- Se3W (space group P4/ncc), ε_biax = -3% in the (001) plane: PBE+D3(BJ) unit-cell parameter a 6.016 angstrom, cell length c 12.10 angstrom, calculated density 6.380 g cm⁻³, mean nearest-neighbour distance 2.338 angstrom, smallest first-neighbour distance of tungsten 2.252 angstrom, d_max from W to its first coordination shell 2.425 angstrom
- GaInN8Sc2Y4 (space group Cm): GGA-PBEsol unit-cell parameter a 21.77 angstrom, lattice parameter b 3.304 angstrom, cell length c 5.744 angstrom, calculated density 6.006 g cm⁻³, mean nearest-neighbour distance 2.267 angstrom, conventional unit cell angle β 96.72 °
- Al6Pt6W (space group Cm), ε_biax = -3% in the (001) plane: GGA-PBEsol unit-cell parameter a 10.08 angstrom, lattice parameter b 7.469 angstrom, calculated density 12.51 g cm⁻³, mean nearest-neighbour distance 2.538 angstrom, d_max from W to its first coordination shell 3.117 angstrom
- CoCu (space group Cmmm), under an applied pressure of 5 GPa: GGA-PBEsol unit-cell parameter a 2.588 angstrom, lattice parameter b 3.998 angstrom, cell length c 4.131 angstrom, calculated density 9.518 g cm⁻³, mean nearest-neighbour distance 2.381 angstrom, smallest first-neighbour distance of copper 2.381 angstrom
- Pb3Ti2SnO9 (space group P4mm): r²SCAN unit-cell parameter a 3.961 angstrom, cell length c 12.44 angstrom, calculated density 8.337 g cm⁻³, mean nearest-neighbour distance 2.056 angstrom, smallest first-neighbour distance of titanium 1.799 angstrom, d_max from Ti to its first coordination shell 2.255 angstrom
- Al2NP (space group P3m1), -1% biaxial strain in the (0001) plane: GGA-PBEsol unit-cell parameter a 3.422 angstrom, cell length c 5.807 angstrom, calculated density 2.789 g cm⁻³, mean nearest-neighbour distance 2.019 angstrom, smallest first-neighbour distance of nitrogen 1.899 angstrom, d_max from N to its first coordination shell 2.035 angstrom
- C49 TiSi2 (space group Cmcm), -1.5% uniaxial strain along [010]: GGA-PBEsol unit-cell parameter a 3.529 angstrom, lattice parameter b 13.15 angstrom, cell length c 3.563 angstrom, calculated density 4.181 g cm⁻³, mean nearest-neighbour distance 2.488 angstrom, smallest first-neighbour distance of silicon 2.393 angstrom; vs expt.: TiSi2 (Cmcm): a = 3.55, b = 13.49, c = 3.55 Å (film, X-ray diffraction, on the paper's own axes); unstrained TiSi2 (C49, Cmcm): density 3.9 g/cm³
- Mo2NiPt4Si5 (space group Pm), ε_[001] = -1%, uniaxial: r²SCAN unit-cell parameter a 5.490 angstrom, lattice parameter b 3.442 angstrom, cell length c 9.283 angstrom, calculated density 11.09 g cm⁻³, mean nearest-neighbour distance 2.424 angstrom, smallest first-neighbour distance of molybdenum 2.474 angstrom
- Mo2S7SeV2 (space group Pm): PBE+D3(BJ) unit-cell parameter a 5.472 angstrom, lattice parameter b 3.161 angstrom, cell length c 11.90 angstrom, calculated density 4.819 g cm⁻³, mean nearest-neighbour distance 2.379 angstrom, conventional unit cell angle β 90.02 °
- BaSrZrSnO6 (space group F-43m): r²SCAN unit-cell parameter a 8.270 angstrom, calculated density 6.235 g cm⁻³, mean nearest-neighbour distance 2.231 angstrom
- KNbSe2 (space group P63/mmc), -3% biaxial strain in the (0001) plane: GGA-PBE unit-cell parameter a 3.516 angstrom, cell length c 16.59 angstrom, calculated density 5.420 g cm⁻³, mean nearest-neighbour distance 2.769 angstrom, smallest first-neighbour distance of selenium 2.621 angstrom, d_max from Se to its first coordination shell 2.621 angstrom; vs expt.: unstrained KNbSe2 (P63/mmc): a = 3.48, c = 17.04 Å (diffraction)
- Bi4S3Te3 (space group R3m): PBE+D3(BJ) unit-cell parameter a 4.188 angstrom, cell length c 57.64 angstrom, calculated density 7.481 g cm⁻³, mean nearest-neighbour distance 2.953 angstrom